First-principles data

| Formula | Symmetry | Case | observed | Method | Remark | Result |
|---|---|---|---|---|---|---|
| Y4AuGaO | P21/m | neutral Au vacancy, 28-atom cell | - | SCAN+rVV10 | - | average DOS within approximately ±0.4 eV of the Fermi level 0.505 states/eV per atom |
| KLiCu2Cl4 | I222 | (001) surface, 8.0 Å film | - | HSE06 | - | ionization potential (IP) 6.4 eV |
| monoclinic Sn4AsTe2S | P2/m, monoclinic | neutral vacant tin site (Va(Sn)) (next to 1 As, 2 S and 3 Te), simulation box of 32 atoms | - | r2SCAN | - | mean radial displacement of the defect's first coordination shell (positive outward) 0.059 Å; largest displacement of a host atom 0.296 Å |
| Al4CN2O | I-42m | neutral O vacancy, 40-atom cell, from the pure elements | - | HSE06 | doubtful: it includes the strain energy of another functional's geometry | ΔEf 6.6 eV |
| orthorhombic TaWS4 | Pmmn, orthorhombic | - | - | r2SCAN+D3(BJ) | - | unit cell dimension a 3.247 Å; lattice parameter b 12.21 Å; lattice constant c 5.642 Å |
| trigonal SnBiSe | P3m1, trigonal | - | - | HSE06 | - | calculated largest energy gap near the Fermi level 0.219 eV; calculated gap between the highest occupied and lowest unoccupied levels 0.219 eV |
| tetragonal K4AgCl5(100) surface | I4, tetragonal | 4.8 Å thick film | - | HSE06 | - | calculated energy band gap 4.3 eV |
| CaMg2Au2 | I4/mmm | Hf substituting for Ca, 1 in 5 | - | rSCAN | doubtful: it includes the strain energy of another functional's geometry | substitution energy E_sub 1.9 eV |
| monoclinic AgZnGaS3 | Cm, monoclinic | - | - | HSE06 | - | formation enthalpy -0.7 eV/atom |
| cubic Cs2TlRhCl6 | Fm-3m, cubic | tellurium substitutional on chlorine (Te(Cl)), 1 out of 24 | - | PBEsol | doubtful | calculated largest energy gap near the Fermi level 0.346 eV |
| KLiBr2 | Cmcm | (010) surface, 21.7 Å film | - | r2SCAN | - | calculated smallest direct gap 4.879 eV |
| BaSi2 | C2/m | (010) surface, 6.3 Å film | - | r2SCAN | - | surface energy per unit area 0.6 J m-2 |
| trigonal GaB2P2Sb(11-20) surface | P3m1, trigonal | 7.2 Å thick film | - | HSE06 | doubtful: it includes the strain energy of another functional's geometry | surface energy per unit area 0.8 J m-2 |
| tetragonal Mg2TeSO8 | P-4m2, tetragonal | - | - | SevenNet-l3i5 (machine-learned potential) | - | energy of mixing ΔE_mix (reference states: MgSO4 and MgTeO4, both in space group F-43m) 9.714 meV/atom |
| orthorhombic Zr4Sn | Imma, orthorhombic | - | - | r2SCAN | - | formation enthalpy -0.2 eV/atom |
| orthorhombic MgTeMoO6 | P2_12_12, orthorhombic | 2D sheet, number of layers: 1 | - | r2SCAN | - | average electron effective mass 1.09 m_e |
| monoclinic CoVO4(001) surface | C2/m, monoclinic | 17.8 Å thick film | - | HSE06 | doubtful: it includes the strain energy of another functional's geometry | surface energy per unit area 0.9 J m-2 |
| Rb2K2CdP2 | R-3m | (11-20) surface, 8.7 Å film | - | r2SCAN | - | ionization potential (IP) 2.8 eV |
| SrPbCrReO6 | F-43m | - | - | LDA+U | doubtful | net magnetization 0.1 μB/atom |
| beta-TeO3 | - | Au substituting for Te, 12.5% Au | undoped TeO3 (R-3c): optical gap 3.1 eV (at an unstated temperature, by diffuse reflectance) | r2SCAN0 | - | calculated largest energy gap near the Fermi level 2.456 eV; calculated gap between the highest occupied and lowest unoccupied levels 0.924 eV; net magnetic moment of the simulation cell (spin only) 1 μB; largest local magnetic moment (spin contribution) 0.171 μB |
| monoclinic Sr4Ca3Au2 | C2/m, monoclinic | - | - | PBEsol | - | V/N 38 Å³/atom |
| trigonal CaCu2As2 | P-3m1, trigonal | - | - | r2SCAN | - | formation enthalpy -0.5 eV/atom |
| tetragonal Mn2Fe5Al(100) surface | I4/mmm, tetragonal | 9.7 Å thick film | - | HISS | doubtful | work function φ 4.6 eV |
| tetragonal Mg4Ga2N | I4_1/amd, tetragonal | - | - | PET-OMAD-S (machine-learned potential) | - | V/N 16 Å³/atom |